Simulation summary

With GGA-PBEsol, we obtain for CuZn2WO6 (space group P1) a highest spin moment of any atom of 0.578 μB.
Calculations on the point defect Sn_Al in La4AgZn2Al (space group R-3m) (1 of 4 replaced) with r2SCAN+D3(BJ)-ATM+SOC yield a near-Fermi-level density of states (DOS, window half-width ≈ 0.4 eV) of 0.914 states/eV per atom.
With r²SCAN, we obtain for a (10-11)-oriented CaO surface (space group P63/mmc) (8.3 Å thick film) a γ_surf of 1.33 J/m2. Measurements on CaO (Fm-3m) find a mean surface energy of 1.31 J/m² (296 K, total surface energy, heat of solution).
Calculations on Al2Se5 (space group C2/m) with TASK yield a m_e* of 0.41 m_e.
With GGA-PBEsol, we obtain for Ta2WB6 (space group R-3m) a near-Fermi-level density of states (DOS, window half-width ≈ 0.4 eV) of 0.360 states/eV per atom, a Voigt–Reuss–Hill shear modulus of 184.2 GPa, a Hill Young's modulus E_H of 463.1 GPa, a maximum phonon frequency at Γ (simulation cell) of 849.9 1/cm, an excess enthalpy over a mechanical mixture of P6/mmm TaB2 and P6/mmm WB2 of 2.251 meV per atom and an isotropic Poisson ratio (VRH) of 0.257.
Calculations on a (010)-oriented AuAg5Zn6 surface (space group Cmmm) (19.7 Å thick film) with vdW-DF2 (remark: doubtful: it includes the strain energy of another functional's geometry) yield a γ_surf of 0.34 J/m2.
Calculations on Rh5Al (space group P4/mmm) with MS-PBEl (remark: doubtful: it includes the strain energy of another functional's geometry) yield a ΔE_f of -0.30 eV/atom.
Calculations on a (110)-oriented Au4Si surface (space group I-42m) (15.9 Å thick film) with HSEsol yield a calculated E_gap of 0.00 eV.
Calculations on a (10-10)-oriented Li3CeSb2 surface (space group P-3m1) (3.9 Å thick film) with HSE yield a calculated E_gap of 0.00 eV.
With r2SCAN+rVV10, we obtain for Zr2VSe6 (space group R-3) (remark: doubtful: it includes the strain energy of another functional's geometry) a ΔE_f of -1.27 eV/atom.
Calculations on the neutral point defect V_Cu (next to 2 Ag, 6 Co and 4 Cu) in Co3Ag2Cu3 (space group Cm) (24 atoms per supercell, pure elements as reference) with PET-OMat-S (machine-learned potential) yield a formation energy of 1.17 eV.
With PET-OMat-S (machine-learned potential), we obtain for a neutral Mg vacancy in MgVCo2 (space group P4/mmm) (32-atom cell, from the pure elements) a formation energy of 2.08 eV.
Calculations on the neutral point defect V_O in Ba2AuO2Cl (space group R-3m) (42 atoms per supercell, pure elements as reference) with MACE-MPA-0 (machine-learned potential) yield a formation energy of 3.37 eV.
With rVV10, we obtain for TaTe2 (space group P-6m2) an average volume per atom of 28.0 Å3/atom. As measured, TaTe2 (C2/m) has a volume of 26.32 Å³/atom (diffraction).
With r²SCAN, we obtain for Co substituting for Ir in Ti2IrAl3 (space group P63/mmc) (1 in 6) a cell length a of 5.137 Å, a lattice constant c of 8.075 Å, an average nearest-neighbor distance at the 6-coordinate dopant site of 2.470 Å and a ΔV_atom/V_atom of -0.773 %.
Calculations on MnFe7 (space group I4/mmm) with MACE-MPA-0 (machine-learned potential) yield a Voigt–Reuss–Hill shear modulus of 85.87 GPa, a Hill Young's modulus E_H of 217.2 GPa, a C11 of 292.7 GPa, a C12 of 49.51 GPa, a C13 of 120.8 GPa and a C33 of 216.8 GPa.